Computed values

1. delafossite PdCoO2 (R-3m), (10-10) surface, 4.1 Å film: PBE electron work function 5.75 eV [measured: PdCoO2 (R-3m): work function 7.8 eV (single crystal, (0001) face, scanning tunnelling microscopy)]
2. NiAs-type PtSn (P63/mmc), (10-10) surface, 7.1 Å film: r²SCAN electron work function 4.46 eV
3. L12 Pt3Zn (Pm-3m), (111) surface, 8.9 Å film: PBEsol electron work function 5.33 eV
4. Ta4InTe4Se4 (F-43m), (001) surface, 16.8 Å film: LDA electron work function 4.90 eV
5. α-Fe, (111) surface plane, film 4.0 angstroms in thickness: RPBE electron work function 3.77 eV [measured: work function 4.81 eV (bcc, single crystal, (111) face, photoemission)]
6. Al5Mg, slab cut parallel to the (010) plane, approx. thickness: 7 Å, orientation: {110} (parent cubic basis): LDA electron work function 3.95 eV
7. orthorhombic Fe2BaS3 (Cmcm, #63), (110) surface plane, film 20.3 angstroms in thickness: PBE (remark: doubtful) electron work function 3.41 eV
8. orthorhombic CoFe3 (Cmmm, #65), (010) surface plane, film 4.0 angstroms in thickness: PBEsol electron work function 4.94 eV